First-principles data

Formula	Space group	System	Method	Remark	Highest Γ-point phonon frequency [cm-1]	lab value
β-MoSi2	P6222	+5.4% shear strain between [1-100] and [0001]	PET-OMAD-S (machine-learned potential)	without LO-TO splitting	406	unstrained MoSi2 (I4/mmm): highest zone-centre phonon 440 cm⁻¹ (Raman scattering)